Simulation summary

At the PBE level, the (001) surface plane of α-TiPt (thickness t = 4.8 Å) shows a calculated band gap of 0.00 eV. According to HSE06, the (11-20) surface plane of rhombohedral Al3 As4 B1 in R3m, #160 (thickness t = 5.8 Å) has a calculated band gap of 0.50 eV. According to HSE06@PBE, a two-dimensional structure of tetragonal C1 Ge2 O2 in I-4m2, #119 (3 layers thick) has a calculated band gap of 2.85 eV. According to HSE06@PBE, the (11-20) surface plane of rhombohedral Cl1 H1 Na2 in R-3m, #166 (thickness t = 3.7 Å) has a calculated band gap of 4.44 eV. According to r2SCAN, monoclinic Cd2 O7 P2 in C2/m, #12 has a calculated band gap of 3.45 eV. According to PBE, InGa3Al2As4N2 in Cm has a calculated band gap of 0.00 eV. According to HSE06@PBE, the (11-20) surface plane of rhombohedral Cd2 I1 P1 in R3m, #160 (thickness t = 4.3 Å) has a calculated band gap of 3.02 eV. According to r2SCAN, the (10-10) surface of TaNbC2 in R-3m (5.4 Å film) has a calculated band gap of 0.00 eV. At the PBE level, trigonal C3 Mo1 Si3 W5 in P31m, #157 shows a calculated band gap of 0.00 eV. According to PBE, the (100) surface plane of tetragonal Ga1 Mn1 Ni2 in I4/mmm, #139 (thickness t = 5.7 Å) has a calculated band gap of 0.00 eV. Experiment gives bulk Ga1 Mn1 Ni2 (phase not stated) a band gap of 0 eV (metallic, no gap). According to LDA, triclinic In2 S1 Sb2 Te5 in P1, #1 has a calculated band gap of 0.00 eV. At the PBEsol level, the (11-20) surface of InAlO3 in R3m (9.7 Å film) shows a calculated band gap of 1.35 eV. At the PBE level, the (110) surface plane of schiavinatoite (BNbO<sub>4</sub>) (thickness t = 4.4 Å) shows a calculated band gap of 2.55 eV. According to PBE, the (010) surface plane of orthorhombic As1 Nb6 P5 in Imm2, #44 (thickness t = 10.1 Å) has a calculated band gap of 0.00 eV. At the PBE+D3(BJ) level, a two-dimensional structure of 3R-MoSe<sub>2</sub> in R3m, #160 (3 layers thick) shows a calculated band gap of 0.91 eV. Measurements on MoSe2 (3-layer polytype, R3m) find an optical gap of 1.4 eV (nanostructure, 2 layers, 4 K, photoluminescence). At the HSE06@PBE level, SnGeSSe in P21/m shows a calculated band gap of 1.15 eV.